DFT results

Task: estimate the DFT-PBEsol result for Pd2NiGe4 in R-3m (on the lattice of Pd2NiSn4).
Answer: density of states within about 0.2 eV of the Fermi level 0.521 states/eV per atom

Q: What does rVV10 give for C24H20Si in P-421c (+1% biaxial strain in the (110) plane) (remark: doubtful: the cell isn't fully relaxed)?
A: The volume is 9.6 Å³ per atom.
Measurements on unstrained C24H20Si (P-421c) find a volume of 10.29 Å³/atom (293 K, diffraction).

Q: What does DFT-HSE06 give for AgSbSe in Pnma (-0.8% uniaxial strain along [001])?
A: The computed band gap is 0.68 eV.

Q: What does DFT-HSE06 give for Mg4CdHgS6 in P1?
A: The energy of formation is -1.19 eV per atom.

Q: What does rev-vdW-DF2 give for HfSHCl in R3m?
A: The volume is 16.2 Å³ per atom.

Q: What does DFT-HSE06 give for TaCo in P4/mmm?
A: The computed band gap is 0.00 eV.

Q: What does DFT-HSE06 give for UPt2Sn in P63/mmc (+1.6% biaxial strain in the (0001) plane) (remark: doubtful)?
A: The energy relative to the unstrained cell is 4.059 meV/atom and the mean in-plane stress, positive in tension is 2.109 GPa.

Q: What does WC give for AgCoCu2Al6 in P3m1 (remark: doubtful: it includes the strain energy of another functional's geometry)?
A: The energy of formation is -0.27 eV per atom.

Task: estimate the DFT-HSE06 result for CuAlSSe in I2_12_12_1 (+3% biaxial strain in the (010) plane).
Answer: lattice constant a 5.265 Å, lattice constant b 5.663 Å, lattice constant c 11.08 Å, density 4.053 g/cm³, mean distance to the nearest neighbour 2.335 Å and shortest distance from Cu to its first shell of neighbours 2.358 Å

Task: estimate the rMS-RPBEl result for L12 TiPt3 in Pm-3m (+0.5% uniaxial strain along [001]).
Answer: mean Fermi velocity 2.867 10⁵ m/s, energy relative to the unstrained cell 0.255 meV/atom and uniaxial stress, positive in tension 1.222 GPa

Task: estimate the PBEsol+DMFT result for Zr3TiCo4Ge4 in Pm (+2.4% uniaxial strain along [100]).
Answer: largest lasting moment of a d shell in the paramagnet 0.215 μB, largest instantaneous moment of a d shell 1.619 μB and mass enhancement of the quasiparticles 1.296

Task: estimate the optPBE-vdW result for BaCrF6 in Fm-3m (spins parallel).
Answer: density of states within about 0.4 eV of the Fermi level 0.522 states/eV per atom, spin polarisation near the Fermi level 100 % and largest spin moment on one atom 1.907 μB